DFT results

compound, space group, method, remark, result, experimental value
Cd₃O₂S, No. 36, DFT (r2SCAN), -, mean electron effective mass 0.13 electron masses, -
Na7InS3, P-3m1, "r2SCAN+rVV10, from the optical spectrum", -, plasma energy of the free electrons 2.06 eV, -
LiBCl₄, No. 112, DFT (LDA), -, depth of absorption at 30.4 nm by TDDFT 297.7 nm; depth of absorption at 58.4 nm by TDDFT 11.4 nm; reflectance at 30.4 nm by TDDFT 0.29 %; reflectance at 58.4 nm by TDDFT 8.6 %; depth of absorption at 30.4 nm over that at 58.4 nm 26.1, -
NaZr₃AsS₄, No. 156, "r2SCAN+rVV10, from the optical spectrum", -, plasma energy of the free electrons 2.91 eV, -
TiAl₄, No. 87, DFT (r2SCAN), -, density 3.26 g/cm³; energy above competing phases 120 meV/atom; cohesive energy 4.04 eV/atom; states at Fermi level 0.65 per eV per atom, -
CaZnPb, No. 186, isotropic Eliashberg theory in PBEsol, -, superconducting temperature by isotropic Eliashberg theory 0.0 K, -
RhBe₂, No. 139, DFT-PBEsol, -, density 6.87 g/cm³; states at Fermi level 0.20 per eV per atom, RhBe2 (phase not stated): density 6.775 g/cm³ (X-ray density)
CaBiI, No. 129, r2SCAN+rVV10, -, volume 32 Å³ per atom, -
PdTl2, I4/mcm, DFT (r2SCAN), -, volume 23 Å³ per atom, volume 21.58 Å³/atom (diffraction)
Na₂TiSi₄O₁₁, No. 79, DFT (r2SCAN), without LO-TO splitting, highest zone-center phonon frequency 1128 cm⁻¹, -
α-ThC2, C2/c, vdW-DF3-opt2, -, formation energy -0.3 eV per atom, "formation enthalpy -122.2 kJ/mol (monoclinic, 298 K)"
Li₂SnSb, No. 225, "r2SCAN, from the Fermi surface", -, mean plasma frequency 9.31 eV, -